DFT results

PBE predicts that D022 vanadium trialuminide (No. 139) has a lattice constant a of 3.773 Å and a lattice constant c of 8.320 Å. Measurements on VAl3 (I4/mmm) find a = 3.78, c = 8.321 Å (diffraction).

PBE gives Cu2Ni3Co2 (No. 160) a lattice constant a of 2.501 Å, a lattice constant c of 43.33 Å, a density of 8.938 g/cm³, a mean distance to the nearest neighbour of 2.488 Å and a shortest distance between two atoms of 2.476 Å.

PBE+D3(BJ) predicts that Si substituting for Al in AlBNP (P-6m2) (1 in 9) has a lattice constant a of 3.149 Å, a lattice constant c of 6.336 Å, a mean distance from the doped site to its 3 nearest neighbours of 1.709 Å and a change in volume per atom of -3.466 %.

PBEsol predicts that Nb substituting for Ti in TiTaAlC (P-3m1) (25% Nb) has a lattice constant a of 3.054 Å, a lattice constant c of 13.82 Å, a mean distance from the doped site to its 3 nearest neighbours of 2.175 Å and a change in volume per atom of 0.321 %.

r2SCAN predicts that a Ga substitutional on Sn (next to 4 Si) in SnGeSi (No. 156) (site fraction 1/8) has a lattice constant a of 4.123 Å, a lattice constant c of 10.24 Å, a mean distance from the doped site to its 4 nearest neighbours of 2.421 Å and a change in volume per atom of -2.275 %.

PBEsol predicts that wurtzite gallium arsenide (No. 186) has a lattice constant a of 4.011 Å and a lattice constant c of 6.609 Å. When it is measured, a = 3.989, c = 6.564 Å (powder).

PBEsol gives V substituting for Ti in TiAu2 (I4/mmm) (1 in 9) a lattice constant a of 3.407 Å, a lattice constant c of 8.458 Å, a mean distance from the doped site to its 10 nearest neighbours of 2.799 Å and a change in volume per atom of -0.308 %.

PBEsol gives CdLu2S4 (No. 141) a lattice constant a of 7.747 Å and a lattice constant c of 10.95 Å.

LDA gives Zn5CdS3Te3 (No. 156) a lattice constant a of 4.034 Å and a lattice constant c of 20.09 Å.

PBE gives a Ge substitutional on B in a sheet of BAs (boron arsenide) (site fraction 1/16) a lattice constant a of 3.404 Å, a height between the outermost atoms of 1.431 Å, a mean distance from the doped site to its 3 nearest neighbours of 2.454 Å and a change in area per atom of 0.798 %.

PBE+D3(BJ) predicts that ReMo2WS8 (No. 25) has a lattice constant a of 3.137 Å, a lattice constant b of 12.07 Å and a lattice constant c of 5.456 Å.

PBE predicts that Mg2TeSe (No. 115) has a lattice constant a of 4.427 Å and a lattice constant c of 6.231 Å.

PBE gives GaCuSTe (No. 24) a lattice constant a of 5.725 Å, a lattice constant b of 5.778 Å and a lattice constant c of 11.42 Å.

PBEsol predicts that a Ga substitutional on Al in Al2SrSi2 (No. 164) (site fraction 1/12) has a lattice constant a of 4.177 Å, a lattice constant c of 7.325 Å, a mean distance from the doped site to its 4 nearest neighbours of 2.530 Å and a change in volume per atom of -0.107 %.

PBEsol predicts that Sn3Si5 (No. 156) has a lattice constant a of 4.076 Å and a lattice constant c of 13.78 Å.

PBE predicts that MnTe (P-3m1) (under -3% of biaxial strain in the (0001) plane) has a lattice constant a of 3.964 Å and a lattice constant c of 6.631 Å.